## C11H15N3O2 [C2/c]
r2SCAN+rVV10 shifted to the HSE06 gap results
refractive index at 589 nm (at 21° from c): 1.59
refractive index at 589 nm (along b): 1.87
refractive index at 589 nm (at 17° from a): 2.28

## Ni2CrSe6 [C2/m]
r2SCAN+rVV10 results
electrons per atom (filled shells, Ni 3d): 8.6
band centre from the Fermi level (filled shells, Ni 3d): -2.86 eV
electrons per atom (filled shells, Cr 3d): 4.8
band centre from the Fermi level (filled shells, Cr 3d): -2.10 eV
electrons per atom (filled shells, Se 4p): 4.4
band centre from the Fermi level (filled shells, Se 4p): -3.21 eV

## Ti6IrAs2 [P-62m]
r2SCAN meta-GGA results
log moment slope with log volume: 13.0
hydrostatic bulk modulus: 143 GPa

## intermetallic ScRu4Sn3 [I4/mmm]
r2SCAN meta-GGA results
quadrupole coupling size (Ru): 10.0 MHz
highest NQR line (Ru): 3.01 MHz

## FeCo2CuN (iron cobalt copper nitride) [P4/mmm]
r2SCAN meta-GGA results
energy of formation: 0.02 eV/atom

## Ce2Ac2O7 (cerium actinium oxide) [Fd-3m]
r2SCAN meta-GGA results
distance to the next valence band: 0.00 eV

## ScCr2C2 [Fddd]
r2SCAN meta-GGA results
permittivity at 633 nm (ε1): 1.0
permittivity at 633 nm (ε2): 16

## Rb2ZrCl2F4 [C2/m]
r2SCAN meta-GGA results
quadrupole coupling size (Zr): 74.8 MHz
highest NQR line (Zr): 21.9 MHz
field gradient Vzz (Cl): 6.27 ×10²¹ V/m²
field gradient's asymmetry (Cl): 0.06
quadrupole coupling size (Cl): 12.4 MHz
highest NQR line (Cl): 6.20 MHz

## Fr2VOF4·H2O [C2/c]
r2SCAN+U results
mean electron mass: 8.10 m_e

## K2TlPuBr6 (potassium thallium plutonium bromide) [P21/c]
r2SCAN+U results
electrons per atom (filled shells, K 3p): 6.0
band centre from the valence band top (filled shells, K 3p): -12.92 eV
electrons per atom (filled shells, Tl 6s): 1.9
band centre from the valence band top (filled shells, Tl 6s): -3.81 eV
electrons per atom (filled shells, Tl 6p): 0.8
electrons per atom (filled shells, Pu 6d): 1.9

## intermetallic YNi2Pt3 [P6/mmm]
r2SCAN meta-GGA results
unscreened plasma energy of free electrons: 4.74 eV
least unscreened plasma energy over polarisations: 4.44 eV
plasmonic quality −ε1/ε2 at 633 nm: 0.50
sunlight absorbed by an opaque piece: 33 %
daylight through a 10 nm film: 23 %
width of hyperbolic range: 0.00 eV

## CoAl2O4 (cobalt aluminum oxide) [P3m1]
HSE06 hybrid DFT results
calculated band gap: 4.38 eV
observed: CoAl2O4 (Fd-3m): band gap 3.9 eV (powder, nanostructure, diffuse reflectance)

## Al5Sb3Te3 [Pmm2]
HSE06 hybrid DFT results
calculated band gap: 1.50 eV

## intermetallic TiW5 [Cmmm]
r2SCAN meta-GGA results
width of hyperbolic range: 0.00 eV
mean interband ε2 from 800 to 2500 nm: 39

## intermetallic Ti2NbZn [P4/mmm]
r2SCAN meta-GGA results
interband ε2 (0.5 eV): 57
interband ε2 (0.75 eV): 52
interband ε2 (1 eV): 49
interband ε2 (1.25 eV): 27
interband ε2 (1.5 eV): 22
interband ε2 (2 eV): 23

## intermetallic Nb2Ni9Au [P4/mmm]
r2SCAN meta-GGA results
resistivity times mean free path along worst axis: 61.1 ×10⁻¹⁶ Ω m²

## filled skutterudite EuPt4Ge12
r2SCAN meta-GGA results
volume: 19.1 Å³/atom

## CsNaHg2F8 (cesium sodium mercury fluoride) [P-1]
r2SCAN meta-GGA results
sizes of spin moments (with spin-orbit coupling, Hg): 0.32 μB
sizes of spin moments (with spin-orbit coupling, F): 0.16 μB

## Ca6MgAg5 [P2/m]
r2SCAN meta-GGA results
nearest neighbours (Ca–Ag): 3.13 Å
nearest neighbours (Ca–Mg): 3.28 Å

## intermetallic ZrCo6Al5 [Cmmm]
r2SCAN meta-GGA results
electrons per atom (filled shells, Zr 4d): 3.3
band centre from the Fermi level (filled shells, Zr 4d): -3.05 eV
electrons per atom (filled shells, Co 3d): 8.0
band centre from the Fermi level (filled shells, Co 3d): -2.02 eV
electrons per atom (filled shells, Al 3p): 2.4
band centre from the Fermi level (filled shells, Al 3p): -4.04 eV

## Ba2Ir3PtSb4 [P-4m2]
r2SCAN meta-GGA results
interband ε2 (3 eV): 7.0
interband ε2 (5 eV): 7.9

## intermetallic MgPd2Ga2 [C2/c]
r2SCAN meta-GGA results
mean Bader basin volume (Mg): 6.0 Å³
mean Bader basin volume (Pd): 21.7 Å³
mean Bader basin volume (Ga): 15.3 Å³

## La2RuGe2 (lanthanum ruthenium germanide) [C2/m]
r2SCAN meta-GGA results
volume: 23.8 Å³/atom

## Fr2ThF6 (francium thorium fluoride) [P-62m]
r2SCAN meta-GGA results
r2SCAN gap without the coupling: 6.74 eV